DFT results

Crystal, Symmetry, System, Theory, Remark, Result, measured
Y5Sc4In4, I4/m, "(101) surface, 13.2 Å film", r2SCAN+D3(BJ), -, density of states within about 0.2 eV of the Fermi level 1.000 states/eV per atom, -
monoclinic CoNiPd, #12, "(100) face, 10.6 Å thick film", HISS, -, work function 4.4 eV, -
Hf2SSe3, Pmn21, "sheet, 1 layer", rVV10, -, cleavage energy 0.4 J/m², -
orthorhombic ordered GaAs₀.₃₇₅Sb₀.₆₂₅, #38, "neutral Ga-site vacancy (V_Ga) (site 2 of 6), 32-atom host supercell, chemical potentials taken from the elemental phases", HSE06 hybrid DFT, doubtful: it includes the strain energy of another functional's geometry, formation energy 3.2 eV, -
TlGaSe2, I4/mcm, "(100) surface, 4.0 Å film", WC, -, ionization energy 5.4 eV, -
orthorhombic Ge₆MoNb₂, #21, "(001) face, 13.4 Å thick film", OFR2, -, density of states within about 0.2 eV of the Fermi level 0.588 states/eV per atom, -
hexagonal Al₃BaCu₂, #191, "Pd substituting for Cu (Pd_Cu), 1-in-12 replacement", r2SCAN meta-GGA, -, lattice constant a 5.656 Å; lattice constant c 4.170 Å; mean distance from the doped site to its 6 nearest neighbours 2.659 Å; change in volume per atom 0.415 %, -
211 MAX phase AlCTa₂, -, "Mn substituting for Al (Mn_Al), 12.5% Mn substitution", DFT (PBEsol), -, lattice constant a 3.067 Å; lattice constant c 13.87 Å; mean distance from the doped site to its 12 nearest neighbours 2.954 Å; change in volume per atom 0.094 %, -
rhombohedral potassium hexafluoroarsenate (KAsF₆), #166, -, HSE06 hybrid DFT, -, volume 15 Å³ per atom, volume 14.11 Å³/atom (diffraction)
ZrTiTe3, P-1, "Br substituting for Te (4-fold site), 1 in 18", HSE06 hybrid DFT, -, substitution energy 0.4 eV, -
orthorhombic GeLaPt₂, #62, -, r2SCAN meta-GGA, -, lattice constant a 7.682 Å; lattice constant b 6.948 Å; lattice constant c 5.987 Å; density 12.51 g/cm³; mean distance to the nearest neighbour 2.671 Å; shortest distance between two atoms 2.539 Å, -
Zr4GaPN2, P-6m2, "C substituting for N, 1 in 8", r2SCAN meta-GGA, -, lattice constant a 3.351 Å; lattice constant c 12.97 Å; mean distance from the doped site to its 6 nearest neighbours 2.309 Å; change in volume per atom 0.507 %, -
monoclinic BaF₅Y, #15, "Eu substituting for Y (Eu_Y), 1-in-4 replacement", r2SCAN meta-GGA, -, net spin moment of the cell 6 μB; largest spin moment on one atom 5.963 μB, -
monoclinic ordered Al₀.₂₅Ga₀.₇₅O, #5, -, HSE06 hybrid DFT, -, electron effective mass 0.33 electron masses, -
orthorhombic La₂STe₂, #36, "Bi substituting for Te (Bi_Te) (10-fold site), 1-in-12 replacement", rVV10, -, net spin moment of the cell 1 μB; largest spin moment on one atom 0.345 μB, -
2H-copper aluminum oxide, #194, "(101̄0) face, 12.3 Å thick film", DFT-LDA, -, electron affinity 3.7 eV, -
rhombohedral barium titanate, -, "Pt substituting for Ti (Pt_Ti), 1-in-9 replacement", HSE06 hybrid DFT, -, computed widest gap near the Fermi level 3.548 eV; computed gap between filled and empty levels 3.548 eV, undoped BaTiO3 (P4mm): band gap 3.2 eV
tetragonal LaP₂Ru₂, #139, -, vdW-DF-cx, -, computed band gap 0.0 eV, "band gap 0 eV (a metal, no gap)"
monoclinic AlNb₂O₈Sc, #8, "N substituting for O (N_O) (site 5 of 8), 1-in-32 replacement", DFT (PBEsol), -, net spin moment of the cell 1 μB; largest spin moment on one atom 0.573 μB, -
hexagonal Ir₃Mo, #194, "(0001) face, 6.6 Å thick film", DFT (PBEsol), -, work function 5.4 eV, -
triclinic Hf₂N₃Zr₂, #2, "neutral N-site vacancy (V_N) (next to 2 Hf and 4 Zr), 28 atoms/cell", HSE06 hybrid DFT, -, density of states within about 0.4 eV of the Fermi level 0.317 states/eV per atom, -
monoclinic Mn₂S₈Zr₃, #12, -, HSE06 hybrid DFT, -, largest spin moment on one atom 4.495 μB, -
rhombohedral GaMgO₄Sc, #160, "Ag substituting for Mg (Ag_Mg), 1-in-4 replacement", DFT (PBEsol), -, computed widest gap near the Fermi level 1.573 eV; computed gap between filled and empty levels 0.093 eV, -
monoclinic AsCsZn, #12, "(010) face, 10.4 Å thick film", HSE06 hybrid DFT, -, mean distance to the nearest neighbour 2.732 Å; distance between the film's outermost nuclei 8.596 Å; shortest distance between two atoms 2.279 Å, -